{"compound": "cubic HfTa₃C₄", "space_group": "Pm3̄m", "method": "r2SCAN", "lowest ω_opt(Γ) (< 0 if imaginary) [cm⁻¹]": 150.5}
{"compound": "monoclinic HfTi₃S₈", "space_group": "Cm", "method": "GFN1-xTB (tight binding)", "remark": "doubtful: it relaxed to a cell whose proportions differ from the given one's by over 8%", "directional harmonic mean hole mass ⟨1/m_h*⟩⁻¹ [m₀]": 0.455}
{"compound": "monoclinic Hf₂ZrMoC₄", "space_group": "C2/m", "system": "[100]–[010] shear strain: +4.5%", "method": "PBE", "density of states N(E) averaged over approximately E_F ± 0.2 eV [states/eV per atom]": 0.361, "strain energy E_s [meV/atom]": 15.93, "tangential stress [GPa]": 9.454}
{"compound": "rhombohedral gallium phosphide", "space_group": "R3̄m", "system": "ε_biax = -1% in the (112̄0) plane", "method": "HSE06@PBE", "calculated VBM–CBM gap [eV]": 1.42, "experiment": "unstrained GaP (phase not stated): band gap 2.25 eV (300 K, thermal band gap)"}
{"compound": "tetragonal AgMnAs", "space_group": "P4/nmm", "method": "PET-OMat-S (machine-learned potential)", "elastic tensor component C11 [GPa]": 71.15, "elastic tensor component C12 [GPa]": 76.16, "elastic tensor component C13 [GPa]": 69.35, "elastic tensor component C33 [GPa]": 91.05, "elastic tensor component C44 [GPa]": 0.80}
{"compound": "trigonal Cu₂InGaO₄", "space_group": "P3̄m1", "system": "at 3 gigapascals", "method": "PBEsol", "unit-cell parameter a [Å]": 3.107, "lattice constant c [Å]": 11.52, "density [g/cc]": 6.474, "nearest-neighbor distance averaged over all atoms [Å]": 1.890}
{"compound": "InGaAl2AsSb3", "space_group": "Pm", "system": "-1% uniaxial strain along [010]", "method": "r2SCAN", "longest As–X distance (X = first-shell neighbor) [Å]": 2.554, "strain averaged over the two transverse directions [%]": 0.228}
{"compound": "rhombohedral ZnPbSSe", "space_group": "R3m", "method": "PBE", "electron effective mass m* [m₀]": 0.14}
{"compound": "trigonal AlGa₂SbAs₂", "space_group": "P3m1", "method": "PET-MAD-S 1.6 (machine-learned potential)", "formation energy per atom [eV per atom]": -0.39}
{"compound": "triclinic Al₁₂P₆As₃BiSb₂", "space_group": "P1", "method": "PBE", "remark": "doubtful: it includes the strain energy of another functional's geometry", "formation energy per atom [eV per atom]": -0.40}
{"compound": "YCoGa5", "space_group": "P4/mmm", "method": "r2SCAN", "remark": "doubtful: it includes the strain energy of another functional's geometry", "formation energy per atom [eV per atom]": -0.45}
{"compound": "orthorhombic Ca₂HfSnO₆", "space_group": "Pmm2", "method": "PBE", "remark": "doubtful: it includes the strain energy of another functional's geometry", "formation energy per atom [eV per atom]": -2.65}
{"compound": "orthorhombic TaTi₂C₃", "space_group": "Immm", "system": "[001]–[100] shear strain: +6.75%", "method": "vdW-DF", "density of states N(E) averaged over approximately E_F ± 0.2 eV [states/eV per atom]": 0.279}
{"compound": "rock-salt silver(I) fluoride", "space_group": "Fm3̄m", "method": "PBE+D3", "cell volume per atom [A^3/atom]": 15.7, "experiment": "volume 14.89 Å³/atom (diffraction)"}
{"compound": "orthorhombic W₂SSe₃", "space_group": "Pmn2₁", "method": "HSE06@PBE", "calculated VBM–CBM gap [eV]": 1.41}
{"compound": "spinel silicon nitride", "method": "PET-OMat-S (machine-learned potential)", "Vickers hardness H_V from an empirical formula [GPa]": 37.59, "isotropic aggregate V_P [km/s]": 12.68, "polycrystalline transverse sound velocity [km/s]": 7.942, "θ_D^el [K]": 1279, "experiment": "Vickers hardness 35 GPa, longitudinal speed of sound 12.55 km/s (cubic spinel (gamma), ceramic, Brillouin scattering), transverse speed of sound 7.84 km/s (cubic spinel (gamma), ceramic, Brillouin scattering); Si3N4 (phase not stated): Debye temperature 1248 K"}